1. La2Co3 [Cmce], +2% uniaxial strain along [100]: PBE density of states N(E) averaged over approximately EF ± 0.2 eV 0.973 states/eV per atom, spin polarisation in the vicinity of the Fermi level -27.65 %, largest local spin magnetic moment μ_spin 0.840 Bohr magnetons, E(ε) − E(0) 1.034 meV per atom, uniaxial stress (+ tensile, − compressive) 0.868 GPa [experimental value: unstrained La2Co3 (Cmce): ordered moment = 0.35 μB (powder, for Co, neutron diffraction)]
2. Heusler Co2MnSi [Fm-3m], on the lattice of Co2MnGa: r2SCAN density of states N(E) averaged over approximately EF ± 0.2 eV 0.298 states/eV per atom, average electron speed at the Fermi level 5.452 10⁵ m/s, spin polarisation in the vicinity of the Fermi level 94.73 %, VRH shear modulus G 110.5 GPa, VRH Young's modulus 276.8 GPa, stiffness matrix element C11 290.0 GPa
3. MoRu [P-3m1, No. 164]: PW91 density of states N(E) averaged over approximately EF ± 0.2 eV 1.049 states/eV per atom
4. WAlN2 [P3m1, No. 156], (0001) plane strained biaxially by +2.4%: AM05 density of states N(E) averaged over approximately EF ± 0.2 eV 0.701 states/eV per atom, average electron speed at the Fermi level 2.376 10⁵ m/s, E(ε) − E(0) 16.68 meV per atom, direction-averaged in-plane stress σip (positive for tension) 9.867 GPa
5. L12 AuPd3 [Pm-3m, No. 221]: PBE density of states N(E) averaged over approximately EF ± 0.2 eV 1.273 states/eV per atom, average electron speed at the Fermi level 2.868 10⁵ m/s
6. SnPtSe4 [P-3m1, No. 164]: LDA density of states N(E) averaged over approximately EF ± 0.2 eV 0.182 states/eV per atom
7. Heusler MgNi2In [Fm-3m]: r2SCAN density of states N(E) averaged over approximately EF ± 0.2 eV 0.576 states/eV per atom, average electron speed at the Fermi level 5.900 10⁵ m/s
8. WSnS4 [P3m1]: LDA density of states N(E) averaged over approximately EF ± 0.2 eV 0.258 states/eV per atom